First-principles data

Formula; Symmetry; Case; Functional; Remark; Result; experiment
LaYO3; P3m1; neutral O vacancy (site 8 of 9), 45-atom cell, from the pure elements; GGA-PBE; doubtful: it includes the strain energy of another functional's geometry; formation energy 6.20 eV; -
Ca3MgTe8; R-3; -; r²SCAN; -; "density 4.682 g/cm³; mean distance to the nearest neighbour 2.892 Å; lattice constant a 10.64 Å; lattice constant c 12.63 Å; mean distance from Mg to its 6 nearest neighbours 2.978 Å; mean distance from Ca to its 6 nearest neighbours 3.193 Å"; -
CdHgSeTe; R3m; -; GGA-PBEsol; -; volume 31.3 Å³ per atom; -
MgAl2; P-3m1, trigonal; (0001) facet, film 7.2 angstroms in thickness; GGA-PBEsol; -; surface energy 1.05 J/m²; -
AlB5N6; R3; neutral N vacancy (site 1 of 4), 48-atom cell, from the pure elements; PW91; doubtful: it includes the strain energy of another functional's geometry; formation energy 6.72 eV; -
Pd2IrNiSi8; P2/m, monoclinic; -; PET-OMat-S (machine-learned potential); doubtful: it relaxed to a cell whose proportions differ from the given one's by over 8%; bulk modulus 138 GPa; -
rock salt InN; -; -; LDA (VWN); doubtful; density of states within about 0.2 eV of the Fermi level 0.031 states/eV per atom; -
NaLaO2; I4_1/amd, tetragonal; (110) facet, film 5.1 angstroms in thickness; HSEsol; -; ionization potential 3.92 eV; -
LaAlRu; Imma, orthorhombic; neutral Al antisite on the Ru site, biaxially strained by +2.25% in the (001) plane (ordered-cell indices), supercell of 24 atoms; revPBE; -; density of states within about 0.4 eV of the Fermi level 0.692 states/eV per atom; -
InGa2Al3As2P4; P1, triclinic; -; r²SCAN; doubtful: it includes the strain energy of another functional's geometry; formation energy -0.57 eV per atom; -
Li2CrO4; Cmcm, orthorhombic; neutral vacant Li site (6-fold site), cell size N_atoms = 28; PBEsol+U; doubtful: the moment doesn't fit the electron count, so bands are partly filled on this k-mesh; "net spin moment of the cell 0.779 μB; largest spin moment on one atom 0.142 μB"; -
In3Al2PAs4; R3m; (11-20) surface, 6.3 Å film; GGA-PBEsol; -; ionization potential 5.12 eV; -
ordered GaP0.25As0.75; Amm2, orthorhombic; at a (001) biaxial strain of -1.5%; DFT-LDA; -; "calculated widest gap near the Fermi level 0.766 eV; calculated gap between filled and empty levels 0.766 eV"; GaP0.25As0.75 (alloy, F-43m): band gap 1.72 eV (film, photoluminescence)
HfZrCN; R3m, rhombohedral; (11-20) facet, film 6.5 angstroms in thickness; GGA-PBEsol; -; surface energy 3.36 J/m²; -
Cu4BiSb3S8; Pm; -; GGA-PBEsol; -; mean electron effective mass 0.57 electron masses; -
IrO2; P42/mnm; Ta substituting for Ir, 1 in 8; r²SCAN; doubtful; substitution energy -6.39 eV; -
PbSiC2; R3m, rhombohedral; neutral Pb antisite on the Si site, (0001) biaxial strain ε = -1% (indexed on the ordered crystal's axes), 28 atoms per cell, elemental reference states; PET-OMAD-S (machine-learned potential); -; formation energy 2.50 eV; -
ordered PbSe0.5S0.5; P4/mmm, tetragonal; -; GGA-PBE; -; volume 29.0 Å³ per atom; -
LaIrSi3; I4mm, tetragonal; -; vdW-DF-cx; -; density of states within about 0.4 eV of the Fermi level 0.317 states/eV per atom; -
Na2HgSI; P4/mmm; -; GGA-PBEsol; doubtful; density of states within about 0.4 eV of the Fermi level 0.068 states/eV per atom; -
SrFe2HfO6; R3; neutral Sr vacancy, 40-atom cell, from the pure elements; GGA-PBE; -; formation energy 6.35 eV; -
VIr3; I4/mmm, tetragonal; Au substituting for Ir (site 2 of 2), 1 in every 24 substituted; AM05; doubtful: it includes the strain energy of another functional's geometry; substitution energy 1.13 eV; -
tetragonal VIr; -; at a (001) biaxial strain of +0.75%; GGA-PBEsol; -; density of states within about 0.4 eV of the Fermi level 1.062 states/eV per atom; -
MoAl2; Cmmm; (010) surface, 12.1 Å film; DFT-LDA; doubtful: it includes the strain energy of another functional's geometry; surface energy 2.19 J/m²; -
C11b NbSi2; I4/mmm; (001) surface, 8.2 Å film; PW91; -; surface energy 1.62 J/m²; -
PtNi4Al5; P4/mmm, tetragonal; -; PET-OMat-S (machine-learned potential); -; volume 12.6 Å³ per atom; -
CoP; Pnma; -; SevenNet-l3i5 (machine-learned potential); -; formation energy -0.62 eV per atom; formation enthalpy -125.6 kJ/mol, or -0.6509 eV/atom (298 K, relative to white phosphorus)
MgLaAuAl; F-43m, cubic; -; revPBE; -; density of states within about 0.4 eV of the Fermi level 0.425 states/eV per atom; -
SnCuS2; P4mm, tetragonal; nanosheet, 1L; rSCAN; doubtful; work function 4.79 eV; -
ordered InP0.4As0.6; R3m, rhombohedral; -; GGA-PBE; -; lowest optical phonon at the zone centre (negative if imaginary) 31.87 cm⁻¹; -
HfTiN2Cl2; P2_1/m, monoclinic; nanosheet, 2-layer slab; vdW-DF-cx; -; ionization potential 6.41 eV; -
BiSbTe3; P21/m; sheet, 2 layers; PBE0@PBE; -; calculated band gap 1.20 eV; -